{"formula": "ZrV2H3", "sg": "C2", "xc": "r2SCAN", "volume [Å³/atom]": 9.4}
{"formula": "Nb9O25P", "sg": "C2", "xc": "r2SCAN", "volume [Å³/atom]": 13.4, "experiment": "Nb9O25P (I-4): volume 13.31 Å³/atom (diffraction)"}